Calculated properties

Formula & Space group & Case & Method & Remark & Result & expt. \\
\hline
Si5C3Ge2 & No. 119 & +3.6% uniaxial strain along [001], other dimensions held & GGA-PBEsol & doubtful & energy relative to the unstrained cell 13.13 meV/atom & - \\
IrCo & No. 166 & - & MACE-MPA-0 (machine-learned potential) & - & volume 13.0 Å³/atom & - \\
Cr3Mn3Pt2 & No. 187 & - & MACE-MPA-0 (machine-learned potential) & - & energy of formation -0.16 eV/atom & - \\
WMn & No. 65 & - & MACE-MPA-0 (machine-learned potential) & - & energy of formation 0.10 eV/atom & - \\
L10 AuCu & - & - & EAM (force field) & - & shear modulus (Hill average) 33.52 GPa; Young's modulus (Hill average) 92.22 GPa; elastic constant C11 193.2 GPa; elastic constant C12 93.80 GPa; elastic constant C13 116.1 GPa; elastic constant C33 118.5 GPa & AuCu (fcc, Fm-3m): Young's modulus = 102.97 GPa (polycrystal) \\
PbSnGeTe4 & - & sheet & GGA-PBE & doubtful & work function 5.08 eV & - \\
ordered InP0.25As0.75 & No. 25 & - & GFN1-xTB (tight binding) & - & lowest optical phonon at the zone centre (negative if imaginary) 12.57 cm⁻¹ & - \\
La2FeAlO6 & No. 123 & - & GGA-PBE & - & density of states within about 0.2 eV of the Fermi level 0.261 states/eV per atom; spin polarisation near the Fermi level -58.63 % & - \\
ordered Hf0.6Zr0.4N & No. 12 & -2.4% uniaxial strain along [001] & LAK & - & density of states at the Fermi level 0.280 states/eV per atom & - \\
Li5TiNAs2 & No. 123 & - & GGA-PBEsol & - & lowest optical phonon at the zone centre (negative if imaginary) 86.20 cm⁻¹ & - \\
TlI & - & sheet & HSE06@PBE & - & ionization energy 5.68 eV & - \\
PbReO3 & No. 186 & - & MACE-MPA-0 (machine-learned potential) & doubtful: it relaxed to a cell whose proportions differ from the given one's by over 8% & lowest optical phonon at the zone centre (negative if imaginary) -99.44 cm⁻¹ & - \\
Li2ScAlO4 & No. 164 & - & HSE06 hybrid DFT & - & calculated band gap 5.00 eV & - \\
CuSbOSe & No. 160 & - & WC & - & calculated band gap 0.30 eV & - \\
hexagonal FeSe & P63/mmc & +0.75% biaxial strain in the (0001) plane & GGA-PBE & - & lattice constant a 3.856 Å; lattice constant c 4.999 Å; density 6.957 g/cm³; mean distance to the nearest neighbour 2.526 Å; shortest distance from Fe to its first shell of neighbours 2.499 Å; longest distance from Fe to its first shell of neighbours 2.553 Å & unstrained FeSe (NiAs type, P63/mmc): a = 3.61, c = 5.87 Å; unstrained FeSe (hexagonal, P63/mmc): density = 6.7 g/cm³ (298 K) \\
GeSb2S2Te2 & No. 160 & +3% biaxial strain in the (0001) plane & rVV10 & without LO-TO splitting & top optical phonon 208 cm-1 & - \\
6H-SiC & P63mc & -1% biaxial strain in the (0001) plane & Tersoff (force field) & - & energy relative to the unstrained cell 3.913 meV/atom; mean in-plane stress, positive in tension -6.162 GPa & - \\
Hf3N2O3 & Cmcm & at 6 GPa & rSCAN & - & hole mass (harmonic mean over directions) 1.000 m_e & - \\
Mg3Zn5O8 & Pm & -1% uniaxial strain along [001] & DFT-LDA & - & hole mass (harmonic mean over directions) 0.735 m_e; energy relative to the unstrained cell 0.448 meV/atom; uniaxial stress, positive in tension -1.140 GPa & - \\
W2MoSi6 & C2/m & +1.5% uniaxial strain along [100], other dimensions held & GGA-PBEsol & - & mean distance to the nearest neighbour 2.607 Å; shortest distance from Si to its first shell of neighbours 2.603 Å; longest distance from Si to its first shell of neighbours 2.656 Å & - \\
Bi2ScAlO6 & No. 123 & - & r2SCAN meta-GGA & doubtful & hole mass (harmonic mean over directions) 1.488 m_e & - \\
Al2B2N3P & No. 25 & - & rev-vdW-DF2 & without LO-TO splitting & top optical phonon 1412 cm-1 & - \\
ordered ZnS0.8Se0.2 & No. 160 & - & Stillinger-Weber (force field) & - & volume 20.4 Å³/atom & - \\
ZnTe & - & -1.5% biaxial strain in the (001) plane & WC & - & volume 27.6 Å³/atom & unstrained ZnTe (F-43m): volume = 28.22 Å³/atom (diffraction) \\